First-principles data

Mg$_2$Cd$_2$Se$_3$Te [Cm, monoclinic] / DFT-HSE06 / calculated band gap: 0.6 eV
TaWSe$_2$Te$_2$ [P3m1, trigonal], -1% biaxial strain in the (0001) plane / r²SCAN+rVV10 / lattice constant a: 3.457 Å / lattice constant c: 13.67 Å / density: 9.132 g/cm³ / mean distance to the nearest neighbour: 2.623 Å / shortest distance from Se to its first shell of neighbours: 2.554 Å / longest distance from Se to its first shell of neighbours: 2.570 Å
ordered InAs$_{0.2}$Sb$_{0.8}$ [I-4, tetragonal] / DFT-PBEsol / formation energy: -0.1 eV per atom
MnCu$_2$SnTe$_3$Se [Cm, monoclinic] / HSEsol / volume: 27 Å³ per atom
magnesium metasilicate post-perovskite, +1% uniaxial strain along [010] / DFT-r2SCAN (remark: without LO-TO splitting) / highest zone-center phonon: 830 cm⁻¹; vs experiment: unstrained MgSiO3 (R-3): highest zone-centre phonon = 802 cm⁻¹ (powder, 293 K, Raman spectroscopy)
Cu2AuIn [P4/mmm] / DFT-PBEsol / formation energy: -0.1 eV per atom
WMoSn [I4/mmm], +1% biaxial strain in the (001) plane, other dimensions held / revTPSS / density of states within about 0.2 eV of the Fermi level: 0.360 states/eV per atom
Mg5STe4 [R3m] / DFT-PBEsol / calculated band gap: 1.8 eV
TiWSSe$_3$ [P3m1, trigonal] / BEEF-vdW / volume: 22 Å³ per atom
CdHOBr [P63mc], +3% biaxial strain in the (0001) plane / SevenNet-0+D3(BJ) (machine-learned potential) / volume: 17 Å³ per atom
InAl4SbAs4 [Imm2], +1.5% biaxial strain in the (001) plane / DFT-PBEsol (remark: doubtful) / static dielectric constant: 13
Si$_3$C [C2/m, monoclinic], +0.75% biaxial strain in the (001) plane / DFT (LDA) / volume: 15 Å³ per atom